Formula  Space group  System  Functional  Volume per atom [Å^3/atom]  experimental value
cubic intermetallic AuIn2  Fm-3m  ε_[111] = +1.6%, uniaxial  r2SCAN+SOC  23  unstrained AuIn2 (Fm-3m): volume = 22.91 Å³/atom (diffraction)